Calculated properties

* spinel Ga2ZnO4: PBEsol, at 300 K with vibrations, on the crystal relaxed again in that volume 10.5 Å³ per atom
* FeTi (Pm-3m): PBE+D3 longitudinal speed of sound 7.13 km/s, transverse speed of sound 3.94 km/s, Debye temperature 560 K [observed: Debye temperature = 529 K (CsCl type, Mossbauer lattice temperature from 78-295 K slope, bare Fe atom mass assumed, 57Fe Mossbauer recoil-free fraction)]
* tetragonal CeC2 (I4/mmm): HSEsol spin moment of Ce 0.93 μB [observed: ordered moment = 1.74 μB (for Ce, 5 K, neutron powder diffraction)]
* spinel Cr2MnS4: revTPSS energy of formation -0.74 eV per atom
* IrSi3 (P63mc): vdW-DF3-opt2 volume 15.7 Å³ per atom [observed: volume = 13.57 Å³/atom (diffraction)]
* CeTe3 (Cmcm): rVV10 (remark: in its own antiferromagnetic order) net moment 0.00 μB per atom
* ZrSeS (P3m1), on the r2SCAN+rVV10 structure: HSE06 with spin-orbit coupling calculated least direct gap 1.91 eV
* AlB2-type LuB2 (P6/mmm): r2SCAN meta-GGA lattice constant a 3.230 Å, lattice constant c 3.691 Å [observed: a = 3.239, c = 3.694 Å (hexagonal AlB2 type, powder XRD)]
* KSb (P21/c): DFT (PBE) energy of formation -0.44 eV per atom [observed: formation enthalpy = -83 kJ/mol (298 K, thermochemical tables)]
* Tl2Te (C2/c): BLYP (remark: it relaxed far from the starting structure) lattice constant a 18.524 Å, lattice constant b 9.680 Å, lattice constant c 32.720 Å, cell angle β 97.17 degrees
* CrB-type YSi, structure from r2SCAN relaxation: RPA cohesive energy 5.26 eV per atom
* zincblende AlP: DFT (PBE) highest phonon at Γ with LO-TO splitting 482 cm⁻¹, LO phonon at Γ 482 cm⁻¹ [observed: zone-centre LO phonon = 499 cm⁻¹ (zincblende, 298 K)]
* LiAlPO5H (P-1): DFT-LDA static permittivity 7.1
* YCsTe3O8 (R-3): r²SCAN+D4 energy of formation -1.86 eV per atom
* CsLiSO4 (Pnma): DFT-LDA energy of formation -2.21 eV per atom
* PbFCl-type BaClF: HSEsol Debye temperature 252 K
* FeOCl (Pmmn): r²SCANh energy of formation -1.55 eV per atom [observed: formation enthalpy = -97.65 kcal/mol (298 K)]
* beta-pyrochlore Os2RbO6: PBE0 spin moment of Os 1.00 μB
* CaF2 (Fm-3m): MS2 longitudinal speed of sound 6.69 km/s, transverse speed of sound 3.66 km/s, Debye temperature 507 K [observed: longitudinal speed of sound = 6.674 km/s (fluorite, 295.5 K, Hill average of single-crystal constants, pulse ultrasonic), transverse speed of sound = 3.66 km/s (fluorite, polycrystal), Debye temperature = 474 K (representative value)]
* B1 KBr: revPBE longitudinal speed of sound 2.81 km/s, transverse speed of sound 1.63 km/s, Debye temperature 155 K [observed: longitudinal speed of sound = 3.051 km/s (rock salt, single crystal, 300 K, Hill average of single-crystal constants, ultrasonic pulse), transverse speed of sound = 1.685 km/s (NaCl structure, polycrystal, derived from elastic constants and density, VRH average), Debye temperature = 174 K (calorimetric, limit T to 0 K)]
* pyrite-type SiAs2 (Pa-3): SCAN energy of formation 0.03 eV per atom [observed: SiAs2 (Pbam): formation enthalpy = -11.1 kJ/mol (298 K, direct synthesis drop calorimetry)]
* ferroelectric TaLiO3: vdW-DF2 volume 11.2 Å³ per atom [observed: volume = 10.56 Å³/atom (diffraction)]
* catangasite (TaGa3Ca3Si2O14): optB86b-vdW bulk modulus 108 GPa
* IrGe (Pnma): RPBE lattice constant a 5.631 Å, lattice constant b 3.631 Å, lattice constant c 6.372 Å [observed: a = 5.6, b = 3.494, c = 6.287 Å (295 K, powder X-ray diffraction, on the paper's own axes)]
* D022 VNi3 (I4/mmm): DFT (PBE) volume 11.2 Å³ per atom [observed: volume = 11.31 Å³/atom (diffraction)]
* A15 Nb3Ge (Pm-3n): BEEF-vdW net moment 0.00 μB per atom
* Al3SrLiN4 (P-1): r²SCAN+rVV10 energy of formation -1.42 eV per atom
* haydeeite (Cu3MgO6H6Cl2): r²SCAN+U+rVV10 volume 10.6 Å³ per atom [observed: volume = 10.88 Å³/atom (293 K, diffraction)]
* Ga2SrS4 (Fddd): r²SCAN-L lattice constant a 12.272 Å, lattice constant b 20.570 Å, lattice constant c 20.969 Å [observed: a = 12.222, b = 20.501, c = 20.843 Å (orthorhombic layered, single crystal, 293 K, Fddd setting, single-crystal XRD, on the paper's own axes)]
* rocksalt PbSe (Fm-3m): optB88-vdW energy of formation -0.59 eV per atom [observed: formation enthalpy = -0.5332 eV/atom (298 K)]
* inverse spinel CuFe2O4 (Imma), on the r2SCAN structure: HSE06 hybrid DFT (remark: on the structure from r²SCAN) electronic permittivity 5.46
* chalcopyrite GaAgS2: BEEF-vdW volume 22.7 Å³ per atom [observed: volume = 21.30 Å³/atom (diffraction)]